With PBE0, we obtain for Tl3AlF6 (#12) a theoretical smallest direct gap of 6.10 eV and a density of 6.95 g/cm^3.

Calculations on BaTe2O6 (#63) with PBE yield a theoretical smallest direct gap of 1.09 eV.

Calculations on Cu4TiS4 (#121) with HSE06 yield a theoretical smallest direct gap of 2.74 eV.

With HSE06+D3, we obtain for Li2NbSe2Br (P63/mmc) a theoretical smallest direct gap of 1.77 eV, a density of 5.58 g/cm^3 and a formation energy ΔEcp relative to the most competing phases of 62 meV/atom.

Calculations on Fe(OH)Cl2·H2O (#4) with r²SCAN+rVV10 yield a theoretical smallest direct gap of 1.65 eV.

Calculations on PbGeF6 (R-3m) with r²SCANh yield a theoretical smallest direct gap of 7.43 eV and a density of 6.43 g/cm^3.

Calculations on Cs4PdSn4 (#23) with HSE06 yield a theoretical smallest direct gap of 1.10 eV.

With r²SCAN+rVV10, we obtain for Cr2H(NH2)5 (#6) a theoretical smallest direct gap of 2.93 eV.

Calculations on BiMnO3 (#14) with r²SCAN+U yield a theoretical smallest direct gap of 0.62 eV. When BiMnO3 (monoclinic distorted perovskite, C2/c) is measured, the band gap is 0.9 eV (powder, soft X-ray emission and absorption).

With r2SCAN, we obtain for Ni2O3(ClO4) (#147) a theoretical smallest direct gap of 1.78 eV.

With r²SCANh, we obtain for BeSiN2 (#26) a theoretical smallest direct gap of 7.03 eV, a density of 3.28 g/cm^3 and a formation energy ΔEcp relative to the most competing phases of -139 meV/atom. When BeSiN2 (wurtzite, P63mc) is measured, the density is 3.12 g/cm³ (pycnometric).

With HSE06, we obtain for BaBO2Cl (#4) a theoretical smallest direct gap of 7.08 eV.

With HSE06, we obtain for Y2AlO3Cl3 (#12) a theoretical smallest direct gap of 5.32 eV.

With HSE06, we obtain for Rb2MgSiS4 (I-42m) a theoretical smallest direct gap of 4.88 eV.

Calculations on Bi4TaO8Cl (#123) with HSE06 yield a theoretical smallest direct gap of 2.83 eV.

With r²SCAN+rVV10, we obtain for Li3Ca2(CN2)2(N3)3 (#12) a theoretical smallest direct gap of 4.14 eV.